DFT results

Formula & Space group & Functional & Result & experiment \\
\hline
tetragonal Ni$_{3}$Co$_{4}$Mn & P$\bar{4}$m2, tetragonal & MEAM (force field) & elastic constant C44 94.16 GPa & - \\
tetragonal InLiSe$_{2}$ & P$\bar{4}$m2, tetragonal & SevenNet-l3i5 (machine-learned potential) & elastic constant C44 16.81 GPa; Poisson's ratio (Hill average) 0.301; longitudinal speed of sound in a polycrystal 3.411 km/s; transverse speed of sound in a polycrystal 1.819 km/s; elastic Debye temperature 201.5 K & InLiSe2 (Pna21): Debye temperature = 265 K (calorimetric, adiabatic microcalorimetry from 2 K) \\
rhombohedral GaInB$_{2}$N$_{4}$ & R3m, rhombohedral & PET-OMAD-S (machine-learned potential) & elastic constant C44 96.75 GPa & - \\
trigonal AlIn$_{2}$P$_{2}$As & P3m1, trigonal & GFN1-xTB (tight binding) & elastic constant C44 20.85 GPa & - \\